1. lorandite (AsS2Tl): MS2 cell volume per atom 26 A^3/atom; vs observed: volume 25.86 Å³/atom (diffraction)
2. monoclinic Ge2Na2S6Zn (#9): PBE+D3 cell volume per atom 23 A^3/atom; vs observed: volume 22.68 Å³/atom (293 K, diffraction)
3. orthorhombic YFeO3 (Pnma): PBE0 cell volume per atom 11 A^3/atom; vs observed: volume 11.19 Å³/atom (diffraction)
4. orthorhombic BaO5Sm2Zn (#62): HSE06+D3 cell volume per atom 14 A^3/atom; vs observed: volume 14.66 Å³/atom (diffraction)
5. monoclinic GeS3Sn (#14): r2SCAN cell volume per atom 27 A^3/atom; vs observed: volume 24.47 Å³/atom (diffraction)
6. Heusler Co2FeGa: B3LYP cell volume per atom 12 A^3/atom; vs observed: volume 11.80 Å³/atom (diffraction)
7. AlCaF6Li (LiCAF): revPBE+D3 cell volume per atom 12 A^3/atom; vs observed: volume 11.63 Å³/atom (diffraction)
8. thenardite-type Cd2O4Si: PBE+D3 cell volume per atom 13 A^3/atom
9. alpha-AgGaO2: r²SCAN+D3 cell volume per atom 12 A^3/atom; vs observed: AgGaO2 (Pna21): volume 13.59 Å³/atom (293 K, diffraction)
10. hexagonal B4W (#194): AM05 cell volume per atom 8 A^3/atom
11. calcite CaCO3 (R-3c): SCAN cell volume per atom 12 A^3/atom; vs observed: volume 12.23 Å³/atom (298 K, diffraction)
12. C14 Os2Y: revPBE cell volume per atom 18 A^3/atom